DFT results

| Formula | Space group | Case | Method | Result | experiment |
|---|---|---|---|---|---|
| CdTe5 | Pmna | - | LDA | density of electronic states g(E) within roughly 0.4 eV on either side of the Fermi level 0.515 states/eV per atom | - |
| B2 MnAu | Pm-3m | - | PBE | density of electronic states g(E) within roughly 0.4 eV on either side of the Fermi level 0.594 states/eV per atom; max. Γ phonon freq. (computed cell) 179.8 cm-1; maximum local spin moment 3.881 μ_B | MnAu (body-centred tetragonal, c/a < 1, P4/mmm): ordered moment 4.2 μB (for Mn) |
| monoclinic CuO2Sn | #6 | - | r2SCAN+D3(BJ) | density of electronic states g(E) within roughly 0.4 eV on either side of the Fermi level 0.335 states/eV per atom | - |
| monoclinic O8RuTiW2 | #6 | +1% (001) biaxial strain | r2SCAN | density of electronic states g(E) within roughly 0.4 eV on either side of the Fermi level 0.378 states/eV per atom | - |
| kagome LuMn6Sn6 | - | -1% (0001) biaxial strain | PBE | density of electronic states g(E) within roughly 0.4 eV on either side of the Fermi level 0.550 states/eV per atom; spin polarization near EF -14.13 %; maximum local spin moment 2.239 μ_B; strain energy per atom 3.343 meV/atom; mean in-plane stress (negative in compression) -2.903 GPa | unstrained LuMn6Sn6 (P6/mmm): ordered moment 2.15 μB (for Mn, 2 K, neutron diffraction) |
| Cu8SbAs3 | Amm2 | - | PBE+D3 | density of electronic states g(E) within roughly 0.4 eV on either side of the Fermi level 0.333 states/eV per atom | - |
| Sn6S | P-31c | +1% biaxial strain in the (0001) plane | vdW-DF | density of electronic states g(E) within roughly 0.4 eV on either side of the Fermi level 0.509 states/eV per atom | - |
| cubic Ga16Ni7Ti6 | #225 | under 1.5 GPa pressure | LDA | density of electronic states g(E) within roughly 0.4 eV on either side of the Fermi level 0.431 states/eV per atom | - |